{"formula": "PrCuAl2", "sg": "R-3m", "case": "(0001) surface", "xc": "RPBE", "remark": "on (0001), C next to Pr, H to Cu and Pr", "E_ads(dissociated CH₄, adjacent fragments, RPBE) [eV]": 0.43}
{"formula": "Ba₂CuO₂Br₂", "sg": "I4/mmm, tetragonal", "xc": "r2SCAN+rVV10", "elongation of the equilibrium crystal shape": 1, "Wulff area fraction of the main facet family [%]": 50, "area-weighted mean surface energy from the Wulff construction [J m-2]": 0.36, "ΔE_f (5 nm particle) [eV per atom]": -2.119, "{001} Wulff area fraction [%]": 50.3}
{"formula": "Ag2HgSiSe4", "sg": "I-42m", "xc": "DFT (PBEsol)", "ρ [g/cm³]": 6.28, "E_compound − E_competing phases [meV/atom]": 17, "total density of states (TDOS) at E_F [per eV per atom]": 0.00}
{"formula": "Pr₂ScNbO₇", "sg": "Imma, orthorhombic", "xc": "HSE06 hybrid DFT", "volume per atom [Å³ per atom]": 13.5}
{"formula": "CaLaCrTiO₆", "sg": "Pc, monoclinic", "xc": "r2SCAN+U, at 300 K with vibrations", "vibrationally corrected r²SCAN+U equilibrium volume at 300 K [Å³ per atom]": 11.66}
{"formula": "KLiO", "sg": "I4/mmm, tetragonal", "xc": "r2SCAN+rVV10", "net magnetization [Bohr magnetons per atom]": 0.00}
{"formula": "RbNaS", "sg": "P4/nmm, tetragonal", "xc": "r2SCAN+rVV10", "modulus of elasticity in shear [GPa]": 13, "Young's modulus E [GPa]": 34}
{"formula": "RbMgCl₃", "sg": "P6₃/mmc, hexagonal", "xc": "r2SCAN+rVV10", "bulk modulus B_0 [GPa]": 29}
{"formula": "RaSr₃Ti₄O₁₂", "sg": "P4/mmm, tetragonal", "xc": "r2SCAN meta-GGA", "formation energy per atom [eV per atom]": -3.40}
{"formula": "SrMg₄Pd", "sg": "Pmma, orthorhombic", "xc": "r2SCAN, harmonic", "min. optical phonon freq. at Γ (DFT-r2SCAN, neg. if imag.) [cm^-1]": 73, "maximum Γ-point phonon frequency ω_max (r²SCAN, no non-analytic term correction) [cm^-1]": 294, "lowest cell-doubling phonon frequency (r2SCAN, negative if imaginary) [cm^-1]": 42, "largest imaginary phonon frequency (r2SCAN, given as negative, 0 if none) [cm^-1]": 0, "highest phonon frequency calculated with r2SCAN [cm^-1]": 301, "average phonon frequency ⟨ω⟩ calculated with r2SCAN [cm^-1]": 156}
{"formula": "YTiSbO₆", "sg": "Pna2₁, orthorhombic", "xc": "derived from HSE06, and from the study of doping limits (r2SCAN, against HSE06's band edges)", "Fermi energy range ΔE_F between the two doping limits [eV]": 1.41}
{"formula": "ScMoB₄", "sg": "P6/mmm, hexagonal", "case": "(101̄2)-oriented surface, slab: large", "xc": "RPBE", "RPBE-calculated hydrogen adsorption energy ΔE_H* [eV]": -0.89, "RPBE-calculated sulfur adsorption energy ΔE_S* [eV]": -2.11, "RPBE adsorption energy difference E_ads(H) − E_ads(S) [eV]": 1.22}
{"formula": "Sc₂Cu₂Si₃", "sg": "Cmcm, orthorhombic", "case": "(010)-oriented surface", "xc": "r2SCAN meta-GGA", "E_surf [J m-2]": 1.46}
{"formula": "UTa2O7", "sg": "Imma", "xc": "r2SCAN+U", "relative mass loss Δm/m_0 for the first O₂ release step [%]": 0.7}
{"formula": "Cu₈In₇SbSe₈S₈", "sg": "C2, monoclinic", "case": "(100)-oriented surface", "xc": "r2SCAN meta-GGA", "E_surf [J m-2]": 0.40}
{"formula": "Mg₂NbN₃", "sg": "C2/c, monoclinic", "xc": "r2SCAN meta-GGA", "lowest antisite pair formation energy [eV]": 1.11}
{"formula": "Y₆GaTe₃Se₂", "sg": "C2/m, monoclinic", "case": "temperature: 300, mass of: Se, mass: 300.0", "xc": "Boltzmann equation in r2SCAN+rVV10, with Se's mass set to 300", "remark": "without scattering by electrons; metallic, and in good metals electrons carry most of the heat; the lattice part leaves out scattering by electrons, so may be too high", "b-axis lattice thermal conductivity at 300 K (BTE, r2SCAN) with the atomic mass of one element changed [W/(m K)]": 6.08, "c-axis lattice thermal conductivity at 300 K from the Boltzmann transport equation in r2SCAN with the atomic mass of one element altered [W/(m K)]": 7.22}
{"formula": "ZrPdCu", "sg": "P4/nmm, tetragonal", "xc": "r2SCAN+rVV10", "ρ [g/cm³]": 8.94, "E_compound − E_competing phases [meV/atom]": 25, "E_coh [eV per atom]": 5.34, "total density of states (TDOS) at E_F [per eV per atom]": 0.38}
{"formula": "AsO₂", "sg": "Pnma, orthorhombic", "xc": "r2SCAN+rVV10", "volume per atom [Å³ per atom]": 14.0, "experiment": "volume 13.63 Å³/atom (diffraction)"}
{"formula": "BaPd₅As₂", "sg": "Immm, orthorhombic", "case": "(101)-oriented surface", "xc": "RPBE", "E_surf [J m-2]": 0.58}
{"formula": "TiSeBr", "sg": "P2₁/m, monoclinic", "case": "(101̄)-oriented surface", "xc": "r2SCAN+rVV10", "E_surf [J m-2]": 0.27}
{"formula": "ScTa₂S₆", "sg": "C2/m, monoclinic", "xc": "r2SCAN+rVV10", "bulk modulus B_0 [GPa]": 41}
{"formula": "Zr₅Sn₃", "sg": "P6₃/mcm, hexagonal", "case": "(0001)-oriented surface", "xc": "r2SCAN+rVV10", "electron work function [eV]": 3.33}
{"formula": "Zr₃AuS", "sg": "Cmcm, orthorhombic", "case": "(011)-oriented surface", "xc": "r2SCAN+rVV10", "electron work function [eV]": 3.51}